DFT results

1. RuO2 in P42/mnm, +2.4% biaxial strain in the (001) plane, other dimensions held: DFT-LDA average DOS within approximately ±0.2 eV of the Fermi level 0.646 states/eV per atom
2. Ca2PCl in P3m1, No. 156: DFT (PBEsol) wavenumber of the lowest-lying optical phonon at the Brillouin zone centre (negative if imaginary) 95.81 cm^-1, average electronic part of the relative permittivity 4.908, long-wavelength refractive index n∞ averaged over polarisation directions 2.215, ne − no -0.277
3. Hf3V2Se10 in P-3m1, No. 164: PBE+D3(BJ) formation enthalpy -1.0 eV atom⁻¹
4. WC-type NbN in P-6m2, +2% biaxial strain in the (0001) plane: DFT (PBEsol) (remark: without LO-TO splitting) highest optical phonon frequency at Γ 524 cm^-1
5. Hf2NbTiO8 in P-42m, No. 111, -1.5% biaxial strain in the (001) plane: DFT (PBEsol) (remark: doubtful: the cells may be in different spin or electronic states, so their differences needn't come from the stated change) lattice parameter c 4.990 angstrom, density 8.472 g cm⁻³, mean nearest-neighbour distance 1.954 angstrom, min. Ti–1NN distance 1.865 angstrom, distance from Ti to its farthest first-shell neighbor 1.865 angstrom, lattice strain perpendicular to the (001) planes 0.575 %
6. ordered InP0.25Sb0.75 in Pmm2, No. 25: DFT (PBE) mean atomic volume 34 Å³ per atom
7. ScPb2SbO6 in P4/mmm, No. 123, +3.6% biaxial strain in the (100) plane, other dimensions held: MACE-MPA-0 (machine-learned potential) E_strain 33.73 meV/atom, mean in-plane stress (negative in compression) 9.901 GPa
8. Cu3Au-type PdCu3, started as P4/mmm (form 2): PET-MAD-S 1.6 (machine-learned potential) mean atomic volume 12 Å³ per atom; vs experiment: volume 12.56 Å³/atom (diffraction)
9. Nb4SiCN2 in C2/m, No. 12: SevenNet-0 (machine-learned potential) formation enthalpy -0.7 eV atom⁻¹
10. open-framework Si (Si24) in Cmcm, No. 63: vdW-DF-C09 mean atomic volume 22 Å³ per atom; vs experiment: Si (Fd-3m): volume 20.02 Å³/atom (298 K, diffraction)
11. ordered AlP0.75As0.25 in Amm2, No. 38, +1.2% uniaxial strain along [010]: HSE06 hybrid DFT theoretical Eg (direct) 2.123 eV
12. ZrSiO4 in P21212: SevenNet-l3i5 (machine-learned potential) formation enthalpy -2.8 eV atom⁻¹; vs experiment: ZrSiO4 (zircon, I41/amd): formation enthalpy -2033.4 kJ/mol
13. K2AgTlF6 in Fm-3m: PBE+D3 theoretical Eg 0.2 eV
14. HgZn2S3 in P3m1, No. 156, +0.5% biaxial strain in the (0001) plane: Stillinger-Weber (force field) mean atomic volume 22 Å³ per atom
15. alpha-GeSe, -1.6% biaxial strain in the (100) plane: rev-vdW-DF2 a 11.06 angstrom, cell parameter along the b axis 3.829 angstrom, lattice parameter c 4.311 angstrom, density 5.513 g cm⁻³, mean nearest-neighbour distance 2.592 angstrom, min. Se–1NN distance 2.592 angstrom; vs experiment: GeSe (orthorhombic alpha-GeSe, Pnma): a = 10.833, b = 3.836, c = 4.395 Å (single crystal, 250.7 K, Pnma setting, single-crystal XRD, on the paper's own axes); unstrained GeSe (orthorhombic, Pnma): density 5.6 g/cm³ (298 K)
16. TiVO4 in Cmmm, No. 65: DFT (PBEsol) formation enthalpy -2.8 eV atom⁻¹
17. ordered CsGeCl1.5Br1.5 in Cm, No. 8, +2.4% biaxial strain in the (001) plane: DFT (PBEsol) harmonic mean of the directional hole effective masses 0.057 m_e
18. InGa2Al3N6 in Cm, No. 8, -0.5% uniaxial strain along [001]: HSE06@PBE theoretical Eg 3.3 eV
19. ordered In0.5Ga0.5Te in P3m1, No. 156: SCAN (remark: doubtful: it includes the strain energy of another functional's geometry) formation enthalpy -0.4 eV atom⁻¹
20. Li2ZnSnS4 in I-42m, No. 121: MACE-MPA-0 (machine-learned potential) wavenumber of the lowest-lying optical phonon at the Brillouin zone centre (negative if imaginary) 92.66 cm^-1
21. ordered Ba0.5Ca0.5TiO3 in P4/mmm, No. 123, +5.4% shear strain between [110] and [001]: r2SCAN+D3(BJ)-ATM E_strain 11.10 meV/atom, stress in shear 5.629 GPa
22. TiGe2O6 in C2: DFT (PBEsol) wavenumber of the lowest-lying optical phonon at the Brillouin zone centre (negative if imaginary) 89.06 cm^-1, average electronic part of the relative permittivity 3.264
23. ordered Ge0.25Si0.75 in P3m1, No. 156: PBE0 theoretical Eg (direct) 1.961 eV
24. VW2N3 in R32, +2.4% biaxial strain in the (0001) plane: DFT-LDA lattice strain perpendicular to the (0001) planes -1.281 %